First-principles data

formula  space group  functional  remark  cell volume per atom [A^3/atom]  measured
MoMnIn₂O₆  #146  PET-OMat-S (machine-learned potential)  -  12.7  -
Ga₃Pd₂Gd  #191  r²SCAN  -  17.4  -
In₂TeS₄  #12  r²SCAN+D3(BJ)  -  25.9  -
Ga₂Y₄O  #11  SevenNet-l3i5 (machine-learned potential)  -  25.2  -
Zn₆CuZr₂  #164  PET-OMAD-S (machine-learned potential)  -  15.3  -
InSc₂YC  #123  HSE06  -  20.4  -
CrAlF6  R-3  PBEsol  -  11.4  -
Co₅Mn  #123  PBEsol  doubtful  10.3  -
NbGaO₄  #30  r²SCAN  -  10.7  NbGaO4 (C2): volume = 12.59 Å³/atom (diffraction)
AuNaO₂  #63  r²SCAN  -  14.7  -
Al4GaP3As2  Cm  SevenNet-l3i5 (machine-learned potential)  -  21.8  -
ordered Hf₃.₅Zr₀.₅SiC₂  #8  HSE06  -  15.5  -
Ta2Nb2Cr3  P3m1  PET-OMat-S (machine-learned potential)  -  15.6  -
TaNbS5  C2  r²SCAN  -  22.3  -
RhSrAs  #198  MACE-MPA-0 (machine-learned potential)  -  23.6  -
PdNb₂Si₂  #127  SevenNet-l3i5 (machine-learned potential)  doubtful: it relaxed to a cell whose proportions differ from the given one's by over 8%  15.4  -
VNbMo₂Se₈  #25  rVV10  -  21.5  -
AgAl3  P4/nmm  PET-OMAD-S (machine-learned potential)  -  16.2  -
Ni₂YLaO₅  #6  r²SCAN0  -  12.1  -
ordered Cd₀.₅Zn₀.₅S₀.₇₅Se₀.₂₅  #156  PBEsol  -  22.8  -
Hg₄Cd₂S₃Se₃  #8  LDA  -  25.9  -
Co₂La₂Mg  #127  r²SCAN  -  22.3  -
HfV3In2C2  P3m1  r²SCAN+rVV10  -  14.2  -
Tl₃Ta₅  #65  PET-OMat-S (machine-learned potential)  -  19.8  -
BiCuO₃  #14  HSE06  -  14.0  -
ordered Sn₀.₂₅Si₀.₇₅  #59  PBEsol  -  23.2  -
Mg6ZnAl  Cmmm  OFR2  -  19.7  -
BaLaAu2Sn2  P-3m1  r²SCAN  -  28.9  -
AuAg₅Pt₉  #8  EAM (force field)  -  15.4  -
Sr₄SbAsBr₂  #119  PBEsol  -  33.4  -
NiCo₃Ti₄Si₄  #6  PBEsol  -  12.7  -
GaZnPt₁₂Ti₂  #139  PBEsol  -  14.7  -